Calculated properties

With r2SCAN+D3(BJ), we obtain for As substituting for C in a sheet of C (1 in 54) a vacuum work function of 4.3 eV.

With DFT-PBEsol, we obtain for neutral Va(La) in rhombohedral LaYAl₂O₆ (#155) (relative to the pure elements, supercell of 40 atoms) a formation energy E_f of 13.0 eV.

Calculations on the (100) facet of tetragonal lutetium nickel borocarbide (LuNi₂B₂C) (#139) (thickness t = 7.0 Å) with DFT-PBE yield a mean nearest-neighbour distance of 1.826 Å, a height difference between the highest and lowest nuclei in the film of 5.420 Å and a shortest interatomic contact of 1.456 Å.

With DFT-PBEsol, we obtain for hexagonal InGa₂P₃ (#186) an atomic volume of 22 Å^3/atom.

Calculations on half-Heusler LuNiSb with DFT-PBE (remark: doubtful: it includes the strain energy of another functional's geometry) yield a ΔEf of -0.8 eV atom⁻¹.

Calculations on a (110)-oriented cubic IrCoAl₂ surface (#225) (thickness t = 8.3 Å) with DFT (LDA) (remark: doubtful: it includes the strain energy of another functional's geometry) yield a surface energy γ of 2.5 J m⁻².

With DFT-PBE, we obtain for the (101̄0) facet of zinc oxide (ZnO) (thickness t = 8.4 Å) a surface energy γ of 1.0 J m⁻².

Calculations on a sheet of MoPI (P63mc) (1 layer) with r2SCAN+rVV10 yield a mean nearest-neighbour distance of 2.558 Å, a distance between the outermost atomic planes of 3.412 Å and an a of 3.451 Å.

Calculations on a (112̄0)-oriented trigonal CdZnSe₂ surface (#156) (thickness t = 6.2 Å) with DFT-PBEsol yield an IP of 5.9 eV.

Calculations on a neutral I vacancy in 2H-PbI2 (P-3m1) (under -3% of biaxial strain in the (0001) plane, 27-atom cell) with rev-vdW-DF2 yield a net magnetic moment of the simulation cell (spin only) of 0.995 μB and a max. atomic spin moment ms of 0.091 μB.

With PET-OMAD-S (machine-learned potential), we obtain for theta-alumina (#12) an atomic volume of 9 Å^3/atom. Experimentally, Al2O3 (C2/m) has a volume of 9.37 Å³/atom (diffraction).

With PET-OMat-S (machine-learned potential), we obtain for orthorhombic RuCo₃Ni₂ (#47) a compression modulus of 190 GPa.